| Formula | Symmetry | System | Functional | Remark | Conduction-band effective mass [m₀] | measured |
|---|---|---|---|---|---|---|
| CuGaPCl | I212121 | - | GLLB-SC | doubtful | 0.23 | - |
| YSc₂GaN₄ | No. 139 | - | mBJ | - | 0.43 | - |
| 6H-ZnS | - | ε_biax = -1.5% in the (0001) plane | GLLB-SC | - | 0.20 | unstrained ZnS (F-43m): electron mass 0.2 m_e (infrared cyclotron resonance in pulsed fields) |
| Ge₃Sn₃N₈ | No. 174 | - | GLLB-SC | - | 0.17 | - |
| SnZrO₃ | No. 99 | - | mBJ | - | 0.37 | - |
| Ga₃AlSb₄ | No. 25 | - | mBJ | doubtful | 0.15 | - |
| MgHg₃Zn₂S₆ | No. 156 | - | PW91 | - | 0.07 | - |
| Cd₂ZnCl₆ | No. 164 | uniaxial [112̄0] strain of +4.5% | PBE+D4 | - | 0.37 | - |
| Pb2Bi2O5 | P21/c | - | SCAN | doubtful | 1.14 | - |
| HgZnS₂ | No. 156 | - | revPBE | - | 0.09 | - |
| Ti₂SiO₆ | No. 5 | uniaxial strain ∥ [001]: -3%, transverse dimensions constant | AM05 | doubtful | 1.59 | - |
| SnSi₅C₆ | No. 5 | ε_biax = +2.4% in the (100) plane | r²SCAN | doubtful | 0.29 | - |